CoNiSi4 (R-3m) | DFT (PBE) | volume per atom 13 Å³/atom
NbMoN2 (P-3m1) | TPSS | DOS within ~0.2 eV of E_F 0.387 states/eV per atom
La2Ag2Ti3O10 (I4/mmm) | PBE+U | CBM effective mass 0.66 mₑ
In3P2As (P3m1), +1.5% biaxial strain in the (0001) plane | SCAN | calculated band gap E_g 0.4 eV
Sr2ZrRuO6 (I4/m), +2% biaxial strain in the (001) plane | DFT (PBEsol) | a 5.742 Å | length of lattice vector c 7.989 Å | D_calc 5.844 g/cm^3 | mean NN distance 2.122 Å | shortest O–neighbor distance in the first coordination shell 1.955 Å | first-shell O bond distance (max.) 2.097 Å
TiNbAl4 (Amm2) | DFT (PBEsol) | calculated band gap E_g 0.0 eV
γ-TaNO | PET-OMAD-S+D3(BJ) (machine-learned potential) | volume per atom 13 Å³/atom [measured: volume = 13.51 Å³/atom (diffraction)]
MgZn2O3 (P3m1), -4.5% biaxial strain in the (10-10) plane | rigid-ion Morse (force field) | volume per atom 11 Å³/atom
D8m pentatungsten trisilicide, ε_[001] = +1%, uniaxial | DFT-LDA | calculated band gap E_g 0.0 eV [measured: unstrained W5Si3 (I4/mcm): band gap = 0 eV (a metal, no gap)]
Mn2FeNi (P4/mmm), ε_[110] = -2.25%, uniaxial | WC | calculated band gap E_g 0.0 eV
CoTi (Pm-3m) | DFT (PBEsol) | DOS within ~0.2 eV of E_F 1.172 states/eV per atom | Fermi velocity averaged over the Fermi surface 3.252 10⁵ m/s | spin polarization ratio near the Fermi energy 5.23 % | largest local magnetic moment (spin contribution) 0.589 μ_B
WTeMo2O12 (I4mm), +2% biaxial strain in the (001) plane | DFT (PBE) | a 7.759 Å | length of lattice vector c 7.732 Å | D_calc 4.962 g/cm^3 | mean NN distance 1.884 Å | shortest Te–neighbor distance in the first coordination shell 1.939 Å | first-shell Te bond distance (max.) 1.955 Å